DFT results

Li2BiAsF12 (No. 2), (001) biaxial strain, ε = +1.6%; PBE; longest distance from As to its first shell of neighbours: 1.770 Å; strain normal to the (001) plane: -0.622 %
AlBNP (P3m1); GW (G0W0 from PBE); calculated band gap: 2.2 eV
InGaAlP3 (No. 156); RPBE; bulk modulus: 67 GPa
Re2Se3Te (No. 156); PBE+D3(BJ); magnetic moment: 0.1 μB per atom
Pt2Pd2GeSi3 (No. 6), pressure: 20 GPa; r²SCAN; density of states within about 0.2 eV of the Fermi level: 0.214 states/eV per atom
zincblende scandium mononitride, pressure: 4.5 GPa; PET-OMAD-S (machine-learned potential); volume: 14 Å³ per atom; vs experiment: ScN (Fm-3m) at ambient pressure: volume 11.46 Å³/atom (diffraction)
WVS4 (No. 187); rev-vdW-DF2; volume: 18 Å³ per atom
Al7P2As5 (No. 160), (0001) biaxial strain, ε = +1%; PBE; electron effective mass: 0.34 electron masses
Rb2PdBr4 (P4/mmm); PBEsol; bulk modulus: 11 GPa
MgGaAlSe4 (No. 82), pressure: 4 GPa; r²SCAN (remark: without LO-TO splitting); highest zone-center phonon: 395 cm⁻¹
Cd3HgS4 (No. 8); HSE06; calculated smallest direct gap: 1.455 eV
SrCaZr2O6 (I-42m), -1% uniaxial strain along [001]; rigid-ion Morse (force field); energy relative to the unstrained cell: 1.854 meV/atom; uniaxial stress, positive in tension: -4.425 GPa